DFT results

At the PET-OMAD-S (machine-learned potential) level, LiMgPdSn [F-43m] shows a K0 of 77 GPa.

According to PET-OMAD-S (machine-learned potential), c-Si (2 GPa) has a K0 of 96 GPa. Experiment gives Si (Fd-3m) at ambient pressure a bulk modulus of 97.9 GPa (diamond anvil XRD).

At the DFT (PBEsol) level, CdO [Fm-3m] shows a K0 of 146 GPa. When it is measured, the bulk modulus is 140 GPa.

According to DFT (r2SCAN), IrRhPt2 [P3m1] has a K0 of 291 GPa.

At the DFT (r2SCAN) level, C2TaZr [P4/mmm] shows a K0 of 283 GPa.

According to DFT (r2SCAN), hcp Li [P63/mmc] has a K0 of 13 GPa. As measured, Li (Im-3m) has a bulk modulus of 11.6 GPa (300 K).

At the DFT (PBEsol) level, D022 Al3Nb [I4/mmm] shows a K0 of 134 GPa.

According to DFT (r2SCAN), C4HfNb2Ta [P4/mmm] has a K0 of 303 GPa.

According to PET-OMAD-S (machine-learned potential), Al3Mg5 [Amm2] has a K0 of 47 GPa.

According to PET-OMAD-S (machine-learned potential), rocksalt CNb [Fm-3m] (4 GPa) has a K0 of 284 GPa. Experimentally, CNb (Fm-3m) at ambient pressure has a bulk modulus of 300 GPa (ultrasonic).

At the PET-OMAD-S (machine-learned potential) level, YZnPb [F-43m] shows a K0 of 55 GPa.

At the PET-OMAD-S (machine-learned potential) level, rocksalt CTa [Fm-3m] (7.5 GPa) shows a K0 of 336 GPa. Measurements on CTa (Fm-3m) at ambient pressure find a bulk modulus of 344 GPa (room-temperature experiment of Brown et al. 1966).

At the DFT (PBEsol) level, NbZrTi2N4 [P4/mmm] shows a K0 of 292 GPa.

According to DFT (PBEsol), w-InN (biaxially strained by -3% in the (0001) plane) has a K0 of 159 GPa. When InN (wurtzite, P63mc) is measured, the bulk modulus is 125.5 GPa (fitted with unusually high pressure derivative 12.7, angle-dispersive X-ray diffraction).

At the DFT (PBEsol) level, AlInNSb [P3m1] shows a K0 of 71 GPa.

At the DFT (PBEsol) level, Na4IBr3 [Pm-3m] shows a K0 of 20 GPa.